DFT results

We ran DFT (r2SCAN) on AlIn₂Sb₃ (I4/mmm) (-3% uniaxial strain parallel to [110]) and found that its mean transverse strain is 0.638 %.
We ran DFT (r2SCAN) on cesium hexafluoroosmate(V) (R3̄m) (remark: doubtful: two programs disagree under PBEsol) and found that its Poisson's ratio (Hill average) is 0.352.
When scheelite-type scandium vanadate is calculated with DFT-PBEsol (remark: doubtful), the hole mass (harmonic mean over directions) is 1.745 m_e.
We ran DFT (r2SCAN) on AgAuPt₆Zn₄ (I4/mmm) and found that its energy of formation is -0.43 eV per atom.
We ran hybrid DFT (HSE06) on AlB₂LuO₆ (R3̄) (+1.6% (0001) biaxial strain) and found that its theoretical smallest direct gap is 7.776 eV, its median energy of the optical transitions is 13.88 eV, its energy relative to the unstrained cell is 6.187 meV/atom and its mean in-plane stress, positive in tension is 6.721 GPa.
We ran PET-MAD-S 1.6 (machine-learned potential) on Zr4SiCdC2 (P-6m2) and found that its shear modulus (Hill average) is 51.30 GPa, its Young's modulus (Hill average) is 134.8 GPa, its elastic constant C11 is 211.2 GPa, its elastic constant C12 is 73.91 GPa, its elastic constant C13 is 83.07 GPa and its elastic constant C33 is 186.7 GPa.
We ran HISS on Sn₃Ta₂Ti₃Zr (Amm2) (cell parameters taken from Hf₂ZrTi₃Sn₃) and found that its theoretical band gap is 0.00 eV.
We ran hybrid DFT (HSE06) on Ca3SiO (Imma) and found that its volume is 20.9 Å³ per atom. As measured, Ca3SiO (Pnma) has a volume of 20.98 Å³/atom (diffraction).
When CrPSiO (Pmc21) is calculated with vdW-DF2 (remark: not the ground state), the density of states within about 0.2 eV of the Fermi level is 0.578 states/eV per atom, the spin polarisation near the Fermi level is -31.40 % and the largest spin moment on one atom is 3.521 μB.
When C₂₄H₁₂B₂N₄S₄ (P1̄) (under 1.5 GPa) is calculated with rVV10, the theoretical band gap is 0.55 eV.
We ran DFT (LDA) on Nb11Mo (Immm) (on the lattice of V11Mo) and found that its theoretical band gap is 0.00 eV.
When MoTi₃ (Cmcm) is calculated with PET-MAD-S 1.6 (machine-learned potential) (remark: doubtful: it relaxed to a cell whose proportions differ from the given one's by over 8%), the elastic Debye temperature is 337.5 K. Experiment gives Ti0.75Mo0.25 (alloy, bcc (β), Im-3m) a Debye temperature of 320 K (calorimetric, low-temperature specific heat).
When TlAu2PO4 (I-42m) is calculated with SevenNet-0 (machine-learned potential) (remark: without LO-TO splitting), the top optical phonon is 809 cm⁻¹.
When CaO₄V₂ (Fd3̄m) is calculated with r²SCAN+SOC, the largest spin moment on one atom is 1.858 μB and the largest orbital moment on one atom, in size is 0.046 μB. In the lab, CaO4V2 (antiferromagnetic low-temperature phase, P21/c) shows an ordered moment of 1.06 μB (for V, neutron powder diffraction).
When Ca₂S₂Se₂Zr (I4/mmm) is calculated with DFT (LDA), the density of states within about 0.2 eV of the Fermi level is 0.091 states/eV per atom.
We ran DFT-PBEsol on orthorhombic sodium tetrafluoroborate (-1.2% uniaxial strain parallel to [001]) and found that its static permittivity is 4.5.